Fe5CoNi6 (Cmmm, #65) was studied in DFT-PBEsol, where its net magnetic moment μ equals 1.5 μB per atom.
Mn2Al (P-62m, #189) was studied in DFT-r2SCAN, where its net magnetic moment μ equals 1.8 μB per atom.
bcc Fe ((110)-plane biaxial strain: +3%, cell clamped out of plane) was studied in OFR2, where its net magnetic moment μ equals 2.3 μB per atom. As measured, unstrained Fe (bcc, Im-3m) has a saturation moment per atom of 2.2 μB.
Within WC, Li2MnCl4 (I-42m, #121) (under biaxial strain of +2.4% in the (001) plane) is found to have a net magnetic moment μ of 0.7 μB per atom.
Fe3Pt2PdNi6 (Pmm2, #25) was studied in WC, where its net magnetic moment μ equals 1.2 μB per atom.
Within MGGAC, DyPtSb (I-4m2, #119) (under an applied pressure of 3 GPa) is found to have a net magnetic moment μ of 0.0 μB per atom.
VBiO3 (Pm-3m, #221) was studied in DFT (LDA) (remark: not the ground state), where its net magnetic moment μ equals 0.0 μB per atom.
Fe8Ag (I4/mmm, #139) (under biaxial strain of -3.6% in the (001) plane) was studied in DFT-r2SCAN, where its net magnetic moment μ equals 2.4 μB per atom.
NiCr2SnO6 (R3, #146) ((11-20)-plane biaxial strain: +1.5%, cell clamped out of plane) was studied in DFT-PBEsol, where its net magnetic moment μ equals 0.4 μB per atom.
Within SCAN+rVV10, CoZn (Pmmn, #59) (at the lattice parameters of PdZn) is found to have a net magnetic moment μ of 0.8 μB per atom.
NiCl3 (R-3, #148) was studied in HSEsol, where its net magnetic moment μ equals 0.2 μB per atom.
HfTiVSe6 (Cm) (+1.5% uniaxial strain along [010]) was studied in rev-vdW-DF2, where its net magnetic moment μ equals 0.1 μB per atom.
Within DFT (LDA), MnSnGe (I4mm, #107) (90° spin-spiral state) is found to have a net magnetic moment μ of 0.0 μB per atom.
CsCrTe2 (R3m) (at 0.5 GPa) was studied in SCAN, where its net magnetic moment μ equals 0.8 μB per atom.
PuRu2Si2 (Fmmm, #69) was studied in DFT-r2SCAN (remark: not the ground state), where its net magnetic moment μ equals 0.0 μB per atom.
Within WC, MnCoF6 (R-3, #148) is found to have a net magnetic moment μ of 0.0 μB per atom.
RhNi4 (I4/mmm, #139) ((001)-plane biaxial strain: +2%, cell clamped out of plane) was studied in rVV10, where its net magnetic moment μ equals 0.7 μB per atom.
VHfPtSe6 (P3m1, #156) was studied in rev-vdW-DF2, where its net magnetic moment μ equals 0.1 μB per atom.
Within r2SCAN-L, TaNi7 (Fm-3m) (-1.5% uniaxial strain along [110]) (remark: doubtful) is found to have a net magnetic moment μ of 0.2 μB per atom.
Mn2Co4AlGe (P4/mmm) (+3% uniaxial strain along [001], other dimensions held) was studied in MVS, where its net magnetic moment μ equals 1.4 μB per atom.
Within r2SCAN-L, NbCrW4CN5 (Pm, #6) is found to have a net magnetic moment μ of 0.2 μB per atom.
Within revTPSS, FeCoAl4O8 (F-43m) (remark: not the ground state) is found to have a net magnetic moment μ of 0.5 μB per atom.
Within DFT-PBEsol, CdV2O4 (Cmcm) (remark: not the ground state; doubtful) is found to have a net magnetic moment μ of 0.1 μB per atom.
Nb2MnAu9 (P4/mmm, #123) was studied in OFR2 (remark: doubtful: the run may have ended in a false, metastable or unconverged electronic or spin state), where its net magnetic moment μ equals 0.4 μB per atom.